Calculated properties

BiF6K (R-3)
functional: DFT-r2SCAN
elastic stiffness coefficient c33: 44.45 GPa
elastic stiffness coefficient c44: 8.09 GPa
Poisson's ratio (Hill): 0.262
longitudinal wave speed c_L in a polycrystal: 2.806 km/s
shear sound speed (polycrystalline): 1.593 km/s
elastic-constant Debye temperature T_D: 212.7 K

As2Na2Th (P-3m1)
functional: DFT-HSE06
elastic stiffness coefficient c33: 60.06 GPa
elastic stiffness coefficient c44: 28.67 GPa
Poisson's ratio (Hill): 0.233
longitudinal wave speed c_L in a polycrystal: 3.980 km/s
shear sound speed (polycrystalline): 2.348 km/s
elastic-constant Debye temperature T_D: 260.4 K

Al5PdY (P4/mmm)
functional: HISS+SOC
elastic stiffness coefficient c33: 212.5 GPa
elastic stiffness coefficient c44: 63.97 GPa
Poisson's ratio (Hill): 0.210
longitudinal wave speed c_L in a polycrystal: 6.688 km/s
shear sound speed (polycrystalline): 4.054 km/s
elastic-constant Debye temperature T_D: 508.1 K

AsCaLi (P-6m2)
functional: DFT (LDA)
elastic stiffness coefficient c33: 100.4 GPa
elastic stiffness coefficient c44: 21.26 GPa
Poisson's ratio (Hill): 0.230
longitudinal wave speed c_L in a polycrystal: 5.269 km/s
shear sound speed (polycrystalline): 3.119 km/s
elastic-constant Debye temperature T_D: 377.6 K

LuMgSn2 (P4/nmm)
functional: DFT-PBEsol
elastic stiffness coefficient c33: 95.50 GPa
elastic stiffness coefficient c44: 41.52 GPa
Poisson's ratio (Hill): 0.261
longitudinal wave speed c_L in a polycrystal: 3.746 km/s
shear sound speed (polycrystalline): 2.132 km/s
elastic-constant Debye temperature T_D: 246.7 K

NaMgBiI6 (P312)
functional: DFT-PBEsol
elastic stiffness coefficient c33: 18.82 GPa
elastic stiffness coefficient c44: 5.05 GPa
Poisson's ratio (Hill): 0.319
longitudinal wave speed c_L in a polycrystal: 2.189 km/s
shear sound speed (polycrystalline): 1.128 km/s
elastic-constant Debye temperature T_D: 111.3 K

KTlBr2 (R-3m), on the lattice of KTlI2
functional: DFT-r2SCAN
elastic stiffness coefficient c33: 12.82 GPa
elastic stiffness coefficient c44: 4.78 GPa
Poisson's ratio (Hill): 0.175
longitudinal wave speed c_L in a polycrystal: 1.808 km/s
shear sound speed (polycrystalline): 1.135 km/s
elastic-constant Debye temperature T_D: 105.0 K

CdO4Rb2Ti (I-4), cell parameters taken from K2CdTiO4
functional: DFT-r2SCAN
elastic stiffness coefficient c33: 52.78 GPa
elastic stiffness coefficient c44: 13.79 GPa
Poisson's ratio (Hill): 0.429
longitudinal wave speed c_L in a polycrystal: 3.975 km/s
shear sound speed (polycrystalline): 1.400 km/s
elastic-constant Debye temperature T_D: 183.1 K

Cu8Li (I4/mmm)
functional: DFT-r2SCAN
elastic stiffness coefficient c33: 171.6 GPa
elastic stiffness coefficient c44: 77.13 GPa
Poisson's ratio (Hill): 0.334
longitudinal wave speed c_L in a polycrystal: 4.944 km/s
shear sound speed (polycrystalline): 2.469 km/s
elastic-constant Debye temperature T_D: 365.6 K

Ge-III
functional: DFT-r2SCAN
elastic stiffness coefficient c33: 93.46 GPa
elastic stiffness coefficient c44: 56.78 GPa
Poisson's ratio (Hill): 0.163
empirically estimated Vickers hardness: 8.315 GPa
longitudinal wave speed c_L in a polycrystal: 4.872 km/s
shear sound speed (polycrystalline): 3.092 km/s
experiment: Ge (Fd-3m): Poisson's ratio = 0.28, longitudinal speed of sound = 5400 m/s; Ge (cubic, Fd-3m): transverse speed of sound = 3.207 km/s (0 K); Ge (diamond, Fd-3m): Vickers hardness = 780 kgf/mm²

In2Ta3Ti3 (I4mm)
functional: DFT-PBEsol
elastic stiffness coefficient c33: 177.3 GPa
elastic stiffness coefficient c44: 90.70 GPa
Poisson's ratio (Hill): 0.293
longitudinal wave speed c_L in a polycrystal: 4.607 km/s
shear sound speed (polycrystalline): 2.492 km/s
elastic-constant Debye temperature T_D: 316.3 K

CuH6Sr2 (P-3m1)
functional: DFT-PBEsol
elastic stiffness coefficient c33: 91.59 GPa
elastic stiffness coefficient c44: 35.81 GPa
Poisson's ratio (Hill): 0.232
longitudinal wave speed c_L in a polycrystal: 4.907 km/s
shear sound speed (polycrystalline): 2.898 km/s
elastic-constant Debye temperature T_D: 433.3 K

Bi4TiZr3 (P3m1)
functional: DFT-r2SCAN
elastic stiffness coefficient c33: 122.0 GPa
elastic stiffness coefficient c44: 79.29 GPa
Poisson's ratio (Hill): 0.302
longitudinal wave speed c_L in a polycrystal: 3.864 km/s
shear sound speed (polycrystalline): 2.058 km/s
elastic-constant Debye temperature T_D: 231.1 K

AcCsS2 (P63/mmc)
functional: DFT-PBEsol
elastic stiffness coefficient c33: 57.68 GPa
elastic stiffness coefficient c44: 17.26 GPa
Poisson's ratio (Hill): 0.280
longitudinal wave speed c_L in a polycrystal: 3.452 km/s
shear sound speed (polycrystalline): 1.908 km/s
elastic-constant Debye temperature T_D: 195.9 K

hexagonal Si2Ta
functional: DFT-r2SCAN
elastic stiffness coefficient c33: 492.1 GPa
elastic stiffness coefficient c44: 149.2 GPa
Poisson's ratio (Hill): 0.186
longitudinal wave speed c_L in a polycrystal: 6.667 km/s
shear sound speed (polycrystalline): 4.143 km/s
elastic-constant Debye temperature T_D: 558.4 K
experiment: C33 = 476.7 GPa (resonant ultrasound spectroscopy), C44 = 143.7 GPa (295 K, resonant ultrasound spectroscopy), Poisson's ratio = 0.1892 (single crystal, resonant ultrasound spectroscopy), Debye temperature = 552 K (from elastic constants by resonant ultrasound spectroscopy)

Ti2CoNi (I4/mmm)
functional: DFT-r2SCAN
elastic stiffness coefficient c33: 220.1 GPa
elastic stiffness coefficient c44: 59.74 GPa
Poisson's ratio (Hill): 0.402
longitudinal wave speed c_L in a polycrystal: 5.629 km/s
shear sound speed (polycrystalline): 2.281 km/s
elastic-constant Debye temperature T_D: 325.6 K

MgTl2Se4 (P-42m)
functional: DFT-PBEsol
elastic stiffness coefficient c33: 33.81 GPa
elastic stiffness coefficient c44: 19.69 GPa
Poisson's ratio (Hill): 0.291
longitudinal wave speed c_L in a polycrystal: 2.770 km/s
shear sound speed (polycrystalline): 1.504 km/s
elastic-constant Debye temperature T_D: 163.1 K

BrCdCl2Rb (P4/mmm)
functional: DFT (LDA)
elastic stiffness coefficient c33: 73.71 GPa
elastic stiffness coefficient c44: 9.87 GPa
Poisson's ratio (Hill): 0.330
longitudinal wave speed c_L in a polycrystal: 3.831 km/s
shear sound speed (polycrystalline): 1.932 km/s
elastic-constant Debye temperature T_D: 213.3 K

AgAlTe2 (I-42d)
functional: DFT (LDA)
elastic stiffness coefficient c33: 69.85 GPa
elastic stiffness coefficient c44: 25.60 GPa
Poisson's ratio (Hill): 0.357
longitudinal wave speed c_L in a polycrystal: 3.853 km/s
shear sound speed (polycrystalline): 1.817 km/s
elastic-constant Debye temperature T_D: 197.9 K

Al5As3Bi3In (P3m1), cell parameters taken from InAl5As3Sb3
functional: DFT-r2SCAN
elastic stiffness coefficient c33: 125.1 GPa
elastic stiffness coefficient c44: 27.60 GPa
Poisson's ratio (Hill): 0.290
longitudinal wave speed c_L in a polycrystal: 4.379 km/s
shear sound speed (polycrystalline): 2.381 km/s
elastic-constant Debye temperature T_D: 263.4 K

chalcopyrite CuAlSe2 (I-42d)
functional: AM05
elastic stiffness coefficient c33: 97.63 GPa
elastic stiffness coefficient c44: 37.40 GPa
Poisson's ratio (Hill): 0.335
longitudinal wave speed c_L in a polycrystal: 4.802 km/s
shear sound speed (polycrystalline): 2.394 km/s
elastic-constant Debye temperature T_D: 286.7 K

Nb2Ti3V4 (P-3m1)
functional: DFT-PBEsol
elastic stiffness coefficient c33: 217.0 GPa
elastic stiffness coefficient c44: 39.70 GPa
Poisson's ratio (Hill): 0.364
longitudinal wave speed c_L in a polycrystal: 5.784 km/s
shear sound speed (polycrystalline): 2.676 km/s
elastic-constant Debye temperature T_D: 362.7 K

CoHfIn5 (P4/mmm)
functional: DFT-PBEsol
elastic stiffness coefficient c33: 148.4 GPa
elastic stiffness coefficient c44: 33.05 GPa
Poisson's ratio (Hill): 0.318
longitudinal wave speed c_L in a polycrystal: 3.893 km/s
shear sound speed (polycrystalline): 2.012 km/s
elastic-constant Debye temperature T_D: 245.8 K

La2RhPdB2N2 (P-4m2)
functional: DFT-HSE06
elastic stiffness coefficient c33: 301.3 GPa
elastic stiffness coefficient c44: 72.19 GPa
Poisson's ratio (Hill): 0.295
longitudinal wave speed c_L in a polycrystal: 5.820 km/s
shear sound speed (polycrystalline): 3.138 km/s
elastic-constant Debye temperature T_D: 432.1 K